Computed values

r2SCAN+rVV10 gives MoOBr2I2 (space group C2/m) a density of electronic states g(E) within roughly 0.2 eV on either side of the Fermi level of 0.273 states/eV per atom. r2SCAN+rVV10 gives ZrNi2Si2 (space group I4/mmm) (-0.75% biaxial strain in the (110) plane) a density of electronic states g(E) within roughly 0.2 eV on either side of the Fermi level of 0.536 states/eV per atom, a total energy per atom referenced to zero strain of 1.586 meV atom⁻¹ and a half-trace of the in-plane stress tensor (compression negative) of -2.597 GPa. r2SCAN+rVV10 predicts that Ti₂GeSi₃ (space group C2) has a density of electronic states g(E) within roughly 0.2 eV on either side of the Fermi level of 0.349 states/eV per atom. WC predicts that Re3N (space group P-6m2) has a density of electronic states g(E) within roughly 0.2 eV on either side of the Fermi level of 0.447 states/eV per atom and a mean magnitude of the group velocity on the Fermi surface of 5.956 10⁵ m/s. HLE17 predicts that AlB2-type VB₂ (shear strain of +3% between the [0001] and [11̄00] directions) has a density of electronic states g(E) within roughly 0.2 eV on either side of the Fermi level of 0.429 states/eV per atom and a mean magnitude of the group velocity on the Fermi surface of 4.306 10⁵ m/s. MN15-L gives Sb (space group I4/mmm) a density of electronic states g(E) within roughly 0.2 eV on either side of the Fermi level of 0.670 states/eV per atom and a mean magnitude of the group velocity on the Fermi surface of 14.13 10⁵ m/s. SCAN predicts that GeSi4C (space group Imm2) has a density of electronic states g(E) within roughly 0.2 eV on either side of the Fermi level of 0.018 states/eV per atom. PBEsol predicts that In3BN2P2 (space group P-4m2) has a density of electronic states g(E) within roughly 0.2 eV on either side of the Fermi level of 0.120 states/eV per atom, a Hill-averaged shear modulus GH of 47.26 GPa, an aggregate Young's modulus Y (VRH) of 124.8 GPa, a stiffness matrix element C11 of 168.8 GPa, a stiffness matrix element C12 of 75.15 GPa and a stiffness matrix element C13 of 92.92 GPa. HSE06 gives InGaBi₂ (space group P3m1) a density of electronic states g(E) within roughly 0.2 eV on either side of the Fermi level of 0.043 states/eV per atom. LDA gives NiAu (space group P4/nmm) (at p = 4 GPa) a density of electronic states g(E) within roughly 0.2 eV on either side of the Fermi level of 1.141 states/eV per atom, a mean magnitude of the group velocity on the Fermi surface of 2.199 10⁵ m/s, a near-EF spin polarization of -56.64 % and a max. atomic spin moment ms of 0.425 μ_B. HSE06 predicts that AuSb (space group P6₃/mmc) has a density of electronic states g(E) within roughly 0.2 eV on either side of the Fermi level of 0.342 states/eV per atom and a mean magnitude of the group velocity on the Fermi surface of 8.716 10⁵ m/s. LDA predicts that Y4Al2O (space group I4/mmm) (remark: doubtful: the average over energy may be far from the value at the Fermi level itself, and can even change the other way) has a density of electronic states g(E) within roughly 0.2 eV on either side of the Fermi level of 0.619 states/eV per atom. PBEsol gives RuTiAl (space group I4mm) (shear strain of +6.75% between the [110] and [001] directions) a density of electronic states g(E) within roughly 0.2 eV on either side of the Fermi level of 1.193 states/eV per atom, a mean magnitude of the group velocity on the Fermi surface of 1.920 10⁵ m/s, a max. atomic spin moment ms of 0.000 μ_B, a total energy per atom referenced to zero strain of 19.60 meV atom⁻¹ and a shear stress σs of 6.068 GPa. AM05 gives PtNiGe₂Si₂ (space group R3̄m) a density of electronic states g(E) within roughly 0.2 eV on either side of the Fermi level of 0.334 states/eV per atom. LDA predicts that ZrNiSi₂ (space group P4/nmm) (with the lattice vectors of TiNiSi₂) has a density of electronic states g(E) within roughly 0.2 eV on either side of the Fermi level of 0.549 states/eV per atom. LDA gives C54 TiGe₂ (-1.5% uniaxial strain parallel to [001]) a density of electronic states g(E) within roughly 0.2 eV on either side of the Fermi level of 0.356 states/eV per atom, a total energy per atom referenced to zero strain of 3.106 meV atom⁻¹ and a uniaxial normal stress (compression negative) of -4.886 GPa. r2SCAN gives cubic ZrN (+1.2% uniaxial strain parallel to [001]) a density of electronic states g(E) within roughly 0.2 eV on either side of the Fermi level of 0.329 states/eV per atom, a mean magnitude of the group velocity on the Fermi surface of 10.25 10⁵ m/s, a free-carrier plasma energy averaged over all directions of 8.853 eV, a Drude plasma frequency for light polarized in the basal plane of 8.903 eV, a Drude plasma energy ħω_p along the c axis of 8.752 eV and a ρ0λ averaged over transport directions of 6.735 10⁻¹⁶ Ω m². When ZrN (Fm-3m) is measured, the plasma energy is 7.66 eV (film, 295 K, Drude-Lorentz fit to published optical spectra) and the plasma energy is 8.07 eV (at room temperature, by spectroscopic ellipsometry, on an epitaxial film). revTPSS predicts that AlSn₃Cu₂ (space group Fmm2) has a density of electronic states g(E) within roughly 0.2 eV on either side of the Fermi level of 0.371 states/eV per atom. HSE06 predicts that Ca2CdSnN (space group P4/mmm) has a density of electronic states g(E) within roughly 0.2 eV on either side of the Fermi level of 0.446 states/eV per atom. LDA predicts that anti-CdI2-type Ti₂O (space group P3̄m1) (-1% uniaxial strain parallel to [11̄00]) has a density of electronic states g(E) within roughly 0.2 eV on either side of the Fermi level of 0.362 states/eV per atom, a mean magnitude of the group velocity on the Fermi surface of 3.823 10⁵ m/s, a total energy per atom referenced to zero strain of 1.022 meV atom⁻¹ and a uniaxial normal stress (compression negative) of -2.834 GPa. SCAN gives ScP (space group P6₃/mmc) a density of electronic states g(E) within roughly 0.2 eV on either side of the Fermi level of 0.112 states/eV per atom. PBEsol predicts that Ca3Ru2Au (space group P4/mmm) has a density of electronic states g(E) within roughly 0.2 eV on either side of the Fermi level of 0.792 states/eV per atom, a near-EF spin polarization of -14.35 %, a Hill-averaged shear modulus GH of 19.49 GPa, an aggregate Young's modulus Y (VRH) of 51.30 GPa, a stiffness matrix element C11 of 54.94 GPa and a stiffness matrix element C12 of 43.80 GPa. WC gives half-Heusler LuPtBi a density of electronic states g(E) within roughly 0.2 eV on either side of the Fermi level of 0.075 states/eV per atom. WC gives Co₄PtAl₅ (space group P4/mmm) a density of electronic states g(E) within roughly 0.2 eV on either side of the Fermi level of 0.350 states/eV per atom.